First-principles data

1. GeBiGaSe4 in I-4m2, pressure: 1 GPa: PBE N(EF) 0.291 states/eV per atom
2. InS (indium monosulfide) in Pnma: PBE (remark: doubtful) N(EF) 0.172 states/eV per atom
3. ordered Sn0.5Ge0.5 in I-4m2, +2% uniaxial strain parallel to [110]: LDA N(EF) 0.449 states/eV per atom, mean Fermi velocity ⟨vF⟩ 12.61 10⁵ m/s, uniaxial normal stress (compression negative) 2.179 GPa
4. CdAuSb in P4/nmm: vdW-DF-cx N(EF) 0.282 states/eV per atom
5. PdNiSn2 in Pmn21, on the lattice of PdNiGe2: PBE N(EF) 0.237 states/eV per atom
6. NiAs-type RhBi in P6_3/mmc: AM05 N(EF) 0.610 states/eV per atom, mean Fermi velocity ⟨vF⟩ 6.499 10⁵ m/s
7. ZrNbC2 in R-3m, -0.75% uniaxial strain parallel to [0001]: PBE N(EF) 0.325 states/eV per atom, mean Fermi velocity ⟨vF⟩ 6.737 10⁵ m/s, energy relative to the unstrained structure 0.969 meV atom⁻¹, uniaxial normal stress (compression negative) -3.170 GPa
8. body-centered cubic tungsten: SCAN N(EF) 0.408 states/eV per atom, mean Fermi velocity ⟨vF⟩ 8.905 10⁵ m/s, Hill shear modulus 158.5 GPa, VRH Young's modulus 409.7 GPa, C11 567.1 GPa, C12 209.5 GPa [experiment: shear modulus 150 GPa (soft), Young's modulus 410 GPa (bcc), C11 501 GPa (bcc), C12 205 GPa (bcc)]
9. WTiCN in P-3m1, biaxially strained by +1.5% in the (0001) plane: PBEsol N(EF) 0.664 states/eV per atom, energy relative to the unstrained structure 6.838 meV atom⁻¹, average of the two in-plane principal stresses (tension taken as positive) 7.228 GPa
10. Pb2TiVSe6 in Pmm2: LDA N(EF) 0.296 states/eV per atom, spin polarization ratio near the Fermi energy 65.00 %, maximum site-projected spin moment 0.883 Bohr magnetons
11. LaTiO3 (lanthanum titanium trioxide) in P3m1: PBE N(EF) 0.460 states/eV per atom, spin polarization ratio near the Fermi energy 99.87 %, maximum site-projected spin moment 0.751 Bohr magnetons [experiment: LaTiO3 (orthorhombic perovskite, GdFeO3-type, Pnma): ordered moment 0.57 μB (for Ti, neutron powder diffraction)]
12. NbSn2S3Se3 in P3m1: r2SCAN+rVV10 N(EF) 0.276 states/eV per atom
13. NbN in Fm-3m: PBEsol (remark: doubtful) N(EF) 0.477 states/eV per atom, mean Fermi velocity ⟨vF⟩ 8.259 10⁵ m/s
14. TiTa in Cmmm, +0.5% biaxial strain in the (010) plane: PBE N(EF) 1.862 states/eV per atom, mean Fermi velocity ⟨vF⟩ 3.406 10⁵ m/s, energy relative to the unstrained structure 0.460 meV atom⁻¹, average of the two in-plane principal stresses (tension taken as positive) 0.939 GPa
15. NiPtCu6 in Fm-3m: RPBE N(EF) 0.506 states/eV per atom
16. Ni2GeSi in P21/m, at 8 GPa: RPBE N(EF) 0.246 states/eV per atom
17. NbZrCN in P4/mmm: r2SCAN N(EF) 0.340 states/eV per atom, mean Fermi velocity ⟨vF⟩ 8.159 10⁵ m/s
18. Li2PdIn in F-43m: optB88-vdW N(EF) 0.379 states/eV per atom, mean Fermi velocity ⟨vF⟩ 8.693 10⁵ m/s
19. austenite (iron): r2SCAN (remark: not the ground state) N(EF) 0.764 states/eV per atom, mean Fermi velocity ⟨vF⟩ 4.653 10⁵ m/s, spin polarization ratio near the Fermi energy -65.75 %, maximum site-projected spin moment 2.951 Bohr magnetons [experiment: ordered moment 0.7 μB (γ (fcc), for Fe, approximate, metastable γ-Fe at low temperature)]
20. MnS (manganese sulfide) in P6_3/mmc: PBE (remark: not the ground state) N(EF) 0.626 states/eV per atom, mean Fermi velocity ⟨vF⟩ 3.586 10⁵ m/s, spin polarization ratio near the Fermi energy 28.59 %, maximum site-projected spin moment 3.870 Bohr magnetons [experiment: MnS (α, Fm-3m): ordered moment 5 μB (for Mn, 4.2 K)]
21. ScAg4 in I4/m, pressure: 8 GPa: rSCAN N(EF) 0.318 states/eV per atom
22. AlB2 (aluminum diboride) in P6/mmm, at the lattice parameters of MgB2: LDA N(EF) 0.141 states/eV per atom
23. TaSnC2 in P-4m2: LDA N(EF) 0.438 states/eV per atom, mean Fermi velocity ⟨vF⟩ 4.937 10⁵ m/s
24. SnAl in P6_3/mmc: WC (remark: doubtful) N(EF) 0.438 states/eV per atom, mean Fermi velocity ⟨vF⟩ 6.823 10⁵ m/s